DFT results

In3GaP3Sb in R3m (+3% uniaxial strain along [1-100], other dimensions held) was studied in PET-OMat-S (machine-learned potential), where its energy relative to the unstrained structure equals 7.564 meV/atom and its σ_uniaxial (tensile > 0) equals 2.889 GPa.

K4GaBr5 in I4 was studied in PET-MAD-S 1.6 (machine-learned potential) (remark: without LO-TO splitting), where its ω_max(Γ) equals 128 cm-1.

Within revPBE0, MgZn₂In₂Se₆ in P1 (-2% biaxial strain in the (100) plane) is found to have a theoretical Eg of 2.64 eV.

Within HSE, Pd₂NiGa in P4/mmm is found to have a cell volume per atom of 13.8 Å³ per atom.

Within rMS-RPBEl, magnesium tantalate in P4₂/mnm (+0.8% uniaxial strain along [110]) is found to have a theoretical direct band gap of 3.018 eV. When unstrained MgTa2O6 (P42/mnm) is measured, the band gap is 4.28 eV (absorption edge in optical transmission).

KNaOsO₄ in I4̄ was studied in r²SCAN, where its cell volume per atom equals 19.2 Å³ per atom.

TiNb in Fd3̄m was studied in r²SCAN, where its B0 equals 142 GPa.

Ba₂CaSnTe₄ in P2/m was studied in HISS+SOC, where its theoretical direct band gap equals 2.373 eV.

CsSnGaCl₆ in P312 was studied in GGA-PBEsol (remark: without LO-TO splitting), where its ω_max(Γ) equals 268 cm-1.

ScRh₃B₂ in P6/mmm was studied in PET-MAD-S 1.6 (machine-learned potential), where its G_VRH equals 97.88 GPa, its polycrystalline Young's modulus (Hill) equals 255.6 GPa, its elastic tensor component C11 equals 341.8 GPa, its elastic tensor component C12 equals 166.6 GPa, its elastic tensor component C13 equals 155.4 GPa and its elastic tensor component C33 equals 332.4 GPa.

ordered In₀.₇₅Al₀.₂₅P₀.₂₅As₀.₇₅ in R3m was studied in GGA-PBEsol, where its cell parameter a equals 4.193 Å, its unit cell dimension c equals 41.10 Å, its crystallographic density Dx equals 4.994 g/cc and its mean NN distance equals 2.533 Å.

Within TM, SrGaB₂S₆ in R3̄ (remark: doubtful: it includes the strain energy of another functional's geometry) is found to have a ΔEf of -0.70 eV atom⁻¹.

Ir₄Ni in R3̄m (-2% biaxial strain in the (0001) plane) was studied in GGA-PBEsol (remark: without LO-TO splitting), where its ω_max(Γ) equals 266 cm-1.

Within r²SCAN, Cd6S3Se2Te in P31m is found to have a cell parameter a of 7.440 Å, a unit cell dimension c of 7.019 Å, a crystallographic density Dx of 5.212 g/cc and a mean NN distance of 2.591 Å.

Within HISS+SOC, HgCd₂Zn₃Te₆ in P3m1 (remark: without LO-TO splitting) is found to have an ω_max(Γ) of 195 cm-1.

Mg2SiGeBi4 in I-4 (on the lattice of Mg2SiGeSb4) was studied in r²SCAN (remark: without LO-TO splitting), where its ω_max(Γ) equals 331 cm-1.